With PBEsol, we obtain for C15 Rh$_2$Sr a mean atomic volume of 18.4 Å^3/atom.
Calculations on 3C-SiC (space group F-43m) with GW (G0W0 from PBE) yield a calculated direct gap E$_g$,dir of 5.629 eV. In experiments on it, the smallest direct gap is 6.0 eV (3C, 298 K).
With WC, we obtain for Ca2ZnN2 (space group I4/mmm) (at 16 GPa) a calculated direct gap E$_g$,dir of 1.097 eV. Measurements on Ca2ZnN2 (crystalline Ca2ZnN2, I4/mmm) at ambient pressure find a smallest direct gap of 1.9 eV (powder).
With PET-OMat-S (machine-learned potential), we obtain for hexagonal GaInO$_3$ (ε_[0001] = -1.6%, uniaxial) (remark: without LO-TO splitting) a highest optical phonon frequency at Γ of 647 cm⁻¹.
Calculations on GaAl2PSb2 (space group Cm) (on the lattice of GaAl2PAs2) with PBEsol yield a nearest-neighbor distance averaged over all atoms of 2.340 Å and a Sb-site bond length averaged over the 4 nearest neighbours of 2.514 Å.
With PBEsol, we obtain for Ge3Sn (space group P-4m2) a formation energy per atom of 0.04 eV/atom.
With r2SCAN, we obtain for beta-elemental tin (space group I4$_1$/amd) (+3% isotropic strain within the (001) plane) a mean atomic volume of 28.7 Å^3/atom. Measurements on unstrained Sn (I41/amd) find a volume of 27.06 Å³/atom (298 K, diffraction).
Calculations on hexagonal diamond elemental silicon (space group P6$_3$/mmc) (ε_[11$\bar{2}$0] = +0.8%, uniaxial) with PBE yield a calculated direct gap E$_g$,dir of 0.882 eV. Measurements on unstrained Si (phase not stated) find a smallest direct gap of 3.4 eV (4 K).